Computed values

Calculations on AlGaO3 (C2/c) (cell parameters taken from ScGaO3) with SCAN yield a calculated energy band gap of 2.35 eV. Measurements on AlGaO3 (alloy, R-3c) find a band gap of 6.45 eV (film, XPS energy-loss onset). With GGA-PBEsol, we obtain for chalcopyrite CdSnP2 (I-42d) (biaxially strained by -3% in the (001) plane) a calculated minimum direct band gap of 0.417 eV. Experimentally, unstrained CdSnP2 (I-42d) has a band gap of 1.16 eV (300 K, reflectance spectra). Calculations on Ti3Au5 (P4/mmm) (+2.25% shear, axes [001] and [100]) with r²SCAN yield a net magnetization of 0.30 Bohr magnetons per atom. Calculations on Li2BeSnSe4 (I-4) with r²SCAN yield a calculated minimum direct band gap of 2.333 eV. With HSE06+D3, we obtain for monoclinic benzene (C6H6) (biaxially strained by -1.5% in the (001) plane) a lattice parameter along the a axis of 5.549 angstrom, a length of lattice vector b of 5.479 angstrom, a unit cell dimension c of 7.953 angstrom, a calculated density of 1.149 g/cm3, a mean NN distance of 1.083 angstrom and a shortest bond length from C to its first coordination sphere of 1.083 angstrom. Calculations on Ti2PdNiSi4 (Pm) (under uniaxial strain of -3.6% in the [010] direction) with HSE yield a near-Fermi-level density of states (DOS, window half-width ≈ 0.2 eV) of 0.264 states/eV per atom. With HSE, we obtain for MoSi3C4 (Fmm2) (ordered, space group Aem2) (remark: doubtful: it includes the strain energy of another functional's geometry) an E_f of 0.15 eV/atom. With TASK, we obtain for wurtzite ZnO (P6_3mc) a calculated minimum direct band gap of 2.039 eV. In the lab, it shows a band gap of 3.37 eV (wurtzite, bulk). With PET-OMat-S (machine-learned potential), we obtain for In2Ga2S3Te (Pm) (remark: doubtful: it relaxed to a cell whose proportions differ from the given one's by over 8%) an E_f of -0.44 eV/atom. With r²SCAN, we obtain for Lu3CAs (Cmcm) an E_f of -0.97 eV/atom. Calculations on LaRhNiSnSb (P4/nmm) with r²SCAN yield a lattice parameter along the a axis of 4.437 angstrom, a unit cell dimension c of 10.50 angstrom, a calculated density of 8.692 g/cm3, a mean NN distance of 2.706 angstrom, a shortest bond length from La to its first coordination sphere of 3.342 angstrom and a maximum first-shell La–neighbour separation r_max of 3.451 angstrom. With PET-OMat-S (machine-learned potential), we obtain for Co3Ni (P4/mmm) a min. optical phonon freq. at Γ (imag. as negative) of 151.5 cm^-1. Calculations on a sheet of As2Se3 (biaxially strained in plane by +2.4%) with HSE06@PBE yield a calculated minimum direct band gap of 1.266 eV. With PBEsol+D3, we obtain for Au2InBi (P4/mmm) (ε = -2.25% along [100], all other strain components zero) a near-Fermi-level density of states (DOS, window half-width ≈ 0.2 eV) of 0.420 states/eV per atom and an average Fermi velocity of 10.17 10⁵ m/s. Calculations on FeCN2 (P-6m2) with GGA-PBEsol yield a net magnetization of 0.00 Bohr magnetons per atom. With r2SCAN+D3(BJ), we obtain for CO2 (P4_2/mnm) (external pressure of 0.5 GPa) (remark: doubtful) an atomic volume of 13.3 Å^3/atom. Experimentally, CO2 (Pa-3) at ambient pressure has a volume of 14.82 Å³/atom (150 K, diffraction). With LDA, we obtain for Se2Br (C2/m) (cell parameters taken from Se2Cl) a calculated minimum direct band gap of 0.612 eV. With rev-vdW-DF2, we obtain for As2S3O2 (C2/c) (remark: doubtful) a near-Fermi-level density of states (DOS, window half-width ≈ 0.4 eV) of 0.323 states/eV per atom. With AFQMC, we obtain for SrBa2As2 (P-3m1) a cohesive energy per atom of 3.428 eV/atom. With optB88-vdW, we obtain for L12 TiAl3 (Pm-3m) a second-order elastic constant C44 of 66.24 GPa, a ν (Hill average) of 0.236, an aggregate compressional wave velocity V_P of 7.369 km s⁻¹, an aggregate shear-wave velocity V_S of 4.332 km s⁻¹ and a Debye temperature derived from elastic moduli of 567.0 K. Measurements on TiAl3 (I4/mmm) find a Poisson's ratio of 0.16 (single crystal) and a Debye temperature of 681 K (single crystal, 295 K, from elastic constants, ultrasonic velocities). Calculations on BeCd4Se5 (I-4) with r²SCAN yield an atomic volume of 26.0 Å^3/atom. With HSE, we obtain for TiTaCr (Imma) an E_f of 0.33 eV/atom. With GGA-PBEsol, we obtain for Pd2CdIn5 (Amm2) an atomic volume of 20.8 Å^3/atom. With GGA-PBEsol, we obtain for BaSrYVO6 (I-4) (remark: doubtful: two programs disagree under PBEsol) a direction-averaged hole mass m_h (harmonic mean) of 2.300 m_0. Calculations on Mn3Co4Sn2 (P-3m1) with PET-OMat-S (machine-learned potential) yield a bulk modulus of 143 GPa. With PET-MAD-S 1.6 (machine-learned potential), we obtain for AuTaF6 (P4_2/mcm) an E_f of -2.72 eV/atom. Calculations on IrAl8 (I4/mmm) (external pressure of 10 GPa) with GGA-PBEsol yield a near-Fermi-level density of states (DOS, window half-width ≈ 0.2 eV) of 0.413 states/eV per atom. With LAK, we obtain for CuGaBr4 (I-4) a calculated energy band gap of 2.24 eV. With GGA-PBEsol, we obtain for W4Ta3Mo9 (Pm-3m) (biaxially strained by +2.4% in the (110) plane) an atomic volume of 16.2 Å^3/atom. With PET-MAD-S 1.6 (machine-learned potential), we obtain for NaHgTe (C2/m) (remark: doubtful: it relaxed to a cell whose proportions differ from the given one's by over 8%) a modulus of rigidity (Hill average) of 4.64 GPa, a Hill-averaged Young's modulus of 12.22 GPa, a ν (Hill average) of 0.316, an aggregate compressional wave velocity V_P of 1.732 km s⁻¹, an aggregate shear-wave velocity V_S of 0.898 km s⁻¹ and a Debye temperature derived from elastic moduli of 92.58 K. Calculations on CoTiCl6 (R-3) with HSE yield a calculated density of 2.967 g/cm3, a mean NN distance of 2.358 angstrom, a lattice parameter along the a axis of 6.160 angstrom, a unit cell dimension c of 16.33 angstrom and a mean bond length between the Co site and its 6 nearest neighbours of 2.479 angstrom. Calculations on Li9BiSb2 (Immm) (biaxially strained by +1.5% in the (001) plane) with HSE yield a maximum first-shell Li–neighbour separation r_max of 3.419 angstrom and an out-of-plane strain ε_⊥ for the (001) orientation of -0.240 %.